DFT results

Task: estimate the r²SCAN+rVV10 result for Mg3PN (Pm-3m).
Answer: formation enthalpy -0.91 eV atom⁻¹

Task: estimate the r²SCAN+rVV10 result for Cu$_2$SiSe$_3$(1 1 1) (No. 9) (remark: may be polar).
Answer: specific surface energy 0.59 J/m^2

Task: estimate the r²SCAN+DMFT at 600 K with a fixed double counting result for Sr$_3$Ni$_3$Ga$_4$ intermetallic (No. 160).
Answer: relative DMFT spectral weight of the magnetic ions at the poorer gap edge (taken as 0 for no gap or a gap set by a wide band) 0.00 %

Q: What does r2SCAN meta-GGA give for the zirconium niobium boride ZrNbB$_2$ (No. 38)?
A: The calculated band gap is 0.00 eV.

Q: What does the RPA on formation and cohesion (on r²SCAN's orbitals) give for the lithium scandium oxide LiSc$_2$O$_3$ (No. 65)?
A: The RPA atomization energy per atom is 5.97 eV atom⁻¹ and the RPA energy of formation ΔE$_f$ is -3.19 eV atom⁻¹.

Task: estimate the r2SCAN meta-GGA result for Mn$_2$Fe$_3$Al$_3$ intermetallic (No. 71).
Answer: ρ 5.66 g/cm^3, formation energy with respect to competing phases 63 meV/atom, cohesion energy 4.10 eV atom⁻¹ and electronic density of states at the Fermi level N(E$_F$) 0.48 per eV per atom

When GaAl2N3 (alloy, P63mc) is measured, the band gap is 4.87 eV (film, optical transmittance and reflectance).
Task: estimate the GW (G0W0@HSE06) result for the gallium aluminum nitride GaAl$_2$N$_3$ (No. 8).
Answer: calculated band gap 5.54 eV

Q: What does r2SCAN meta-GGA give for Na$_3$Au$_2$Sn intermetallic (No. 42)?
A: The cell volume per atom is 23.3 Å³ per atom.

Q: What does r2SCAN meta-GGA give for rhombohedral barium metatitanate(11-20)?
A: The specific surface energy is 1.16 J/m^2.

In the lab, MnPtSb (F-43m) shows a volume of 19.81 Å³/atom (diffraction).
Q: What does r2SCAN meta-GGA give for MnPtSb (F-43m)?
A: The cell volume per atom is 20.0 Å³ per atom.

Task: estimate the PBEsol+DMFT at 600 K with a fixed double counting result for ZrMo$_7$ intermetallic (No. 229).
Answer: relative DMFT spectral weight of the magnetic ions at the poorer gap edge (taken as 0 for no gap or a gap set by a wide band) 0.00 %

Q: What does r2SCAN meta-GGA give for Y$_2$Al intermetallic (No. 62) (spin polarization neglected)?
A: The modulus of elasticity in shear is 31 GPa and the E is 78.6 GPa.